{"compound": "α-cristobalite SiO2", "space_group": "P41212", "system": "+3.6% biaxial strain in the (001) plane, other dimensions held", "method": "HSEsol", "calculated minimum direct energy gap [eV]": 7.195, "lab value": "unstrained SiO2 (P42/mnm): optical gap 8.75 eV (single crystal, 290 K, optical absorption threshold)"}
{"compound": "ScSi2NbO8", "space_group": "I-4m2", "system": "-2.4% biaxial strain in the (110) plane", "method": "GGA-PBEsol", "calculated minimum direct energy gap [eV]": 3.191}
{"compound": "ZnInAlO4", "space_group": "Imma, orthorhombic", "system": "+3.38% [100]/[001] shear strain", "method": "PBE0@PBE", "calculated minimum direct energy gap [eV]": 4.492}
{"compound": "Al4P2AsSb", "space_group": "P-42m", "system": "-3.6% uniaxial strain along [110], other dimensions held", "method": "PBE+D3", "calculated minimum direct energy gap [eV]": 0.262}
{"compound": "In4Ga2P3As3", "space_group": "Cm, monoclinic", "system": "-2.25% uniaxial deformation along [001], cell otherwise fixed", "method": "HSE06@PBE", "calculated minimum direct energy gap [eV]": 1.054}
{"compound": "ordered GeS0.25Se0.75", "space_group": "Pmc2_1, orthorhombic", "system": "-2% axial strain in the [100] direction", "method": "HSE06@PBE", "calculated minimum direct energy gap [eV]": 1.413}
{"compound": "RuIn3", "space_group": "P4_2/mnm, tetragonal", "system": "+1.5% axial strain in the [001] direction", "method": "HSE06@PBE", "calculated minimum direct energy gap [eV]": 1.115}
{"compound": "ScInTe3", "system": "sheet", "method": "HSE", "calculated minimum direct energy gap [eV]": 1.122}
{"compound": "KTlBr2", "space_group": "P-3m1", "method": "HSE", "calculated minimum direct energy gap [eV]": 3.964}
{"compound": "PbCdSe2", "space_group": "Cm, monoclinic", "system": "cell parameters taken from PbCdS2", "method": "HSE06@PBE", "calculated minimum direct energy gap [eV]": 1.448}
{"compound": "Janus SnSSe", "space_group": "P3m1, trigonal", "system": "(0001)-plane biaxial strain: +1%", "method": "HSE", "calculated minimum direct energy gap [eV]": 1.577}
{"compound": "ordered Cd0.5Zn0.5S", "space_group": "P-4m2, tetragonal", "system": "cell parameters taken from CdZnSe2", "method": "GGA-PBEsol", "calculated minimum direct energy gap [eV]": 0.975}